Calculated properties

black orthorhombic CsI<sub>3</sub>Pb, structure from r2SCAN with the rVV10 vdW correction by TASK → theoretical electronic band gap 2.83 eV
orthorhombic ZnGeN2 [Pna21] by r2SCAN meta-GGA → lattice parameter along the a axis 5.447 Å, cell length b 6.425 Å, c-axis lattice parameter 5.188 Å; vs experiment: a = 6.45, b = 5.462, c = 5.193 Å (ordered orthorhombic, wurtzite-derived, powder X-ray diffraction, on the paper's own axes)
hexagonal Mn<sub>2</sub>Ti [P6<sub>3</sub>/mmc, No. 194] by RPBE → lattice parameter along the a axis 4.769 Å, c-axis lattice parameter 7.899 Å; vs experiment: a = 4.825, c = 7.917 Å (C14)
tetragonal BaLa<sub>2</sub>O<sub>5</sub>Zn [I4/mcm, No. 140] by r²SCAN0 → enthalpy of formation -3.12 eV atom⁻¹
CuV2S4 [Fd-3m] by r2SCAN meta-GGA → cell volume per atom 17.1 Å³ per atom
orthorhombic Ga<sub>2</sub>S<sub>5</sub>Sn<sub>2</sub> [Pna2<sub>1</sub>, No. 33], r2SCAN-optimized structure by G0W0 from PBE → theoretical smallest valence-to-conduction band separation at the same k-point 2.55 eV
cubic Cl<sub>3</sub>CsSn by r²SCAN0 → lattice parameter along the a axis 5.565 Å; vs experiment: a = 5.589 Å (powder XRD)
hexagonal AsClHg<sub>3</sub>S<sub>4</sub> [P6<sub>3</sub>mc, No. 186] by PBE0 → theoretical electronic band gap 3.19 eV; vs experiment: band gap = 2.41 eV (optical absorption)
tetragonal C<sub>2</sub>Sr by DFT (PBEsol) → cell volume per atom 18.5 Å³ per atom; vs experiment: volume = 19.09 Å³/atom (diffraction)
InVO4 [Cmcm] by SCAN → cell volume per atom 13.4 Å³ per atom; vs experiment: volume = 13.53 Å³/atom (diffraction)
rutile-type CoF<sub>2</sub> by B3LYP (remark: in its own antiferromagnetic order) → magnetic moment per atom 0.00 μ_B/atom
orthorhombic Ba<sub>2</sub>HgS<sub>5</sub> [Pnma, No. 62] by r²SCAN, corrected for spin-orbit coupling → enthalpy of formation -1.37 eV atom⁻¹
tetragonal Mn<sub>3</sub>O<sub>8</sub>Ta<sub>2</sub> [I4<sub>1</sub>/a, No. 88] by DFT (PBE) → theoretical electronic band gap 1.61 eV
A-La<sub>2</sub>O<sub>3</sub> by RPBE → second-order elastic constant C<sub>33</sub> 122 GPa, second-order elastic constant C<sub>44</sub> 49.4 GPa, second-order elastic constant C<sub>66</sub> 37.0 GPa
CdI2-type Te<sub>2</sub>Ti by SCAN → magnetic moment per atom 0.00 μ_B/atom
rhombohedral Ba<sub>3</sub>Cr<sub>2</sub>O<sub>8</sub> [R-3m, No. 166] by DFT-LDA → Cr spin moment 0.67 Bohr magnetons